When ZnAl5 [Cmmm] (on the lattice of ZnGa5) is calculated with HSE06 hybrid DFT, the electronic density of states near the Fermi level (within about 0.2 eV) is 0.372 states/eV per atom.
When BeS [P-3m1, No. 164] is calculated with HSE06+D3, the calculated band gap is 4.65 eV. As measured, BeS (F-43m) has a band gap of 5.5 eV.
We ran HSE06 hybrid DFT on In3Ga4Sb6As [Cm] and found that its calculated band gap is 0.24 eV.
When AlNi4Si3Y2 [P-4m2, No. 115] (-0.8% isotropic strain within the (001) plane) is calculated with DFT (PBEsol), the atomic volume is 14.6 Å3/atom.
We ran MS-PBEl on CaLa4O8Sr [Amm2, No. 38] (remark: doubtful) and found that its direction-averaged hole mass mh (harmonic mean) is 2.713 m_0.
When Fe9Al2Pt [P-3m1] (on the lattice of Fe9Al2In) is calculated with r2SCAN meta-GGA, the c44 is 16.80 GPa and the largest local spin magnetic moment μ_spin is 2.887 μB.
When CdMg2Te4Zn [I-42m, No. 121] is calculated with r2SCAN meta-GGA, the effective mass of electrons is 0.16 m_0.
When orthorhombic FeS2 is calculated with r2SCAN meta-GGA, the atomic volume is 13.5 Å3/atom. Experimentally, it has a volume of 13.61 Å³/atom (diffraction).
We ran HSE06 hybrid DFT on D019 Co3Mo [P63/mmc, No. 194] (remark: doubtful: the cells may be in different spin or electronic states, so their differences needn't come from the stated change) and found that its electronic density of states near the Fermi level (within about 0.2 eV) is 0.310 states/eV per atom and its DOS spin polarization near EF is -2.16 %.
We ran rVV10 on C8H6I2N2 [Pca21, No. 29] and found that its atomic volume is 13.0 Å3/atom.
We ran DFT-LDA on S3TeTi2 [P3m1, No. 156] and found that its calculated band gap is 0.00 eV.
When Ba2HfZrF12 [C222] (+1% biaxial strain in the (100) plane) is calculated with HSE06 hybrid DFT, the calculated band gap is 8.78 eV.
When IrTa [Cmcm, No. 63] is calculated with DFT (PBEsol) (remark: without LO-TO splitting), the highest phonon wavenumber at q = 0 (without LO–TO splitting) is 198 cm-1.
When MgBeSi2As4 [I-4] (-2% biaxial strain in the (001) plane) is calculated with HSE06 hybrid DFT (remark: doubtful), the effective mass of electrons is 0.31 m_0.
We ran B3LYP on RbErS2 [R-3m] (at 2 GPa) and found that its largest local spin magnetic moment μ_spin is 2.888 μB.
When Cu5Ir [P4/mmm, No. 123] is calculated with PET-OMAD-S (machine-learned potential), the softest optical mode frequency at q = 0 (negative if unstable) is 79.65 cm-1.